{"compound": "rhombohedral As2O6Sr3", "space_group": "R3c", "method": "r2SCAN", "ΔEf [eV per atom]": -2.33}
{"compound": "Mg3Ti4GeO12", "space_group": "R-3", "system": "(0001) surface", "method": "r2SCAN", "ionization potential [eV]": 6.60}
{"compound": "cubic FeCo3 intermetallic", "space_group": "Pm-3m", "method": "r2SCAN", "magnetic moment per atom [Bohr magnetons per atom]": 2.04}
{"compound": "rhombohedral lanthanum scandium hafnium nitride (LaScHf2N4)", "space_group": "R-3m", "method": "r2SCAN", "magnetic moment per atom [Bohr magnetons per atom]": 0.00}
{"compound": "orthorhombic niobium manganese silicide (NbMnSi)", "space_group": "Pnma", "method": "r2SCAN", "D_calc [g cm⁻³]": 6.90, "signed distance to the hull of all other phases (positive above) [meV/atom]": -72, "E_coh per atom [eV per atom]": 5.39, "density of states at the Fermi energy [per eV per atom]": 0.30}
{"compound": "tetragonal germanium(IV) sulfide (GeS2)", "space_group": "P4_2/nmc", "system": "(001) face", "method": "r2SCAN+rVV10", "specific surface energy [J m⁻²]": 0.13}
{"compound": "tetragonal TiZnGa2 intermetallic", "space_group": "P4/mmm", "system": "(111) face", "method": "r2SCAN", "specific surface energy [J m⁻²]": 1.36}
{"compound": "BeB2O4", "space_group": "P1", "method": "HSE06", "calculated band gap [eV]": 9.72}
{"compound": "tetragonal Cs4In2NaS8Ta", "space_group": "P4_2/nmc", "method": "r2SCAN+rVV10", "D_calc [g cm⁻³]": 4.25, "signed distance to the hull of all other phases (positive above) [meV/atom]": 68, "E_coh per atom [eV per atom]": 3.95}
{"compound": "rhombohedral K4Sb3Te8Y", "space_group": "R-3m", "method": "r2SCAN+rVV10", "ΔEf [eV per atom]": -0.85}
{"compound": "rhombohedral F8TeXe", "space_group": "R-3", "method": "DD-r2SCANH with spin-orbit coupling", "calculated band gap [eV]": 8.00}
{"compound": "tetragonal Ge2O6Pt", "space_group": "P4_2/mnm", "method": "r2SCAN", "ΔEf [eV per atom]": -1.42}
{"compound": "CuAu-ordered copper indium telluride", "method": "r2SCAN+rVV10", "average volume per atom [Å3/atom]": 29.8, "measured": "CuInTe2 (I-42d): volume = 29.33 Å³/atom (diffraction)"}
{"compound": "orthorhombic Hf3NiPt2Sn3 intermetallic", "space_group": "Imm2", "method": "r2SCAN", "shear modulus G [GPa]": 76, "modulus of elasticity in tension [GPa]": 194}
{"compound": "SrSiO2(OH)2", "space_group": "P212121", "method": "r2SCAN", "ΔEf [eV per atom]": -2.44}
{"compound": "tetragonal Ac2NPo(001) surface", "space_group": "P4/nmm", "method": "r2SCAN", "electron work function [eV]": 1.74}
{"compound": "BaGeSiO5", "space_group": "P21/c", "system": "carriers: electrons", "method": "HSE06 with spin-orbit coupling where it matters, at 300 K", "density of states effective mass for electrons mde with the HSE06 hybrid functional [m_0]": 0.48}
{"compound": "tetragonal neodymium bismuth oxide (NdBiO3)", "space_group": "P4/nmm", "method": "r2SCAN+U", "remark": "4f levels left out", "calculated minimum direct band gap [eV]": 0.40}
{"compound": "monoclinic nickel pyrovanadate (Ni2V2O7)", "space_group": "P2_1/c", "method": "r2SCAN+rVV10", "shear modulus G [GPa]": 61, "modulus of elasticity in tension [GPa]": 156}
{"compound": "CoPt", "space_group": "P4/nmm", "method": "r2SCAN", "D_calc [g cm⁻³]": 15.98, "E_coh per atom [eV per atom]": 5.27, "density of states at the Fermi energy [per eV per atom]": 0.835, "measured": "CoPt (P4/mmm): density = 15.5 g/cm³ (equiatomic permanent-magnet alloy)"}
{"compound": "monoclinic cadmium sulfide (CdS2)", "space_group": "P2_1/c", "system": "(100) face", "method": "r2SCAN+rVV10", "ionization potential [eV]": 5.24}
{"compound": "tetragonal PtCu2Zn intermetallic", "space_group": "P4/mmm", "system": "(111) face, sites: 2", "method": "RPA, on RPBE's structures", "RPA adsorption energy of H [eV]": -0.52}
{"compound": "Lu7RhGe4O20", "space_group": "P1", "system": "(10-2) surface", "method": "r2SCAN", "specific surface energy [J m⁻²]": 1.11}
{"compound": "rhombohedral Cd15S16Se16Zn", "space_group": "R3", "method": "r2SCAN", "ΔEf [eV per atom]": -0.46}